DFT results

We ran MACE-MPA-0 (machine-learned potential) on Rh3CuNi4 [P4/mmm, No. 123] (constrained to the Rh3CuAl4 lattice) and found that its lowest optical phonon at the zone centre (negative if imaginary) is 77.54 cm⁻¹. We ran r2SCAN on TiNb2Mn3 [P4/mmm, No. 123] ([100] axis strained by +1%, remaining dimensions unchanged) and found that its lowest optical phonon at the zone centre (negative if imaginary) is 97.21 cm⁻¹. When ZrSi3CGe3 [R3m, No. 160] is calculated with MACE-MPA-0 (machine-learned potential), the lowest optical phonon at the zone centre (negative if imaginary) is 33.38 cm⁻¹. We ran Stillinger-Weber (force field) on Cd5S2Se3 [R3m, No. 160] (-0.5% (0001) biaxial strain) and found that its lowest optical phonon at the zone centre (negative if imaginary) is 44.45 cm⁻¹. When AsSI [P21/m] (on the lattice of AsSBr) is calculated with MACE-MPA-0+D3(BJ) (machine-learned potential), the lowest optical phonon at the zone centre (negative if imaginary) is 66.92 cm⁻¹. We ran r2SCAN on CrMo3Ru2 [R-3m, No. 166] (+1.2% (11-20) biaxial strain) and found that its lowest optical phonon at the zone centre (negative if imaginary) is 78.75 cm⁻¹. We ran r2SCAN on beta-Si3N4 [P63/m] (+2.25% shear strain between [0001] and [1-100]) and found that its lowest optical phonon at the zone centre (negative if imaginary) is 185.1 cm⁻¹, its mean electronic relative permittivity is 4.007 and its long-wavelength refractive index (mean over directions) is 2.002. Measurements on Si3N4 (β, P63/m) find a refractive index of 2.05 (at 589 nm, least principal value, depends strongly on additives or impurities). Measurements on unstrained Si3N4 (P63/m) find an electronic permittivity of 4. When Zn3Si [P63/mmc, No. 194] is calculated with PBEsol, the lowest optical phonon at the zone centre (negative if imaginary) is 44.72 cm⁻¹.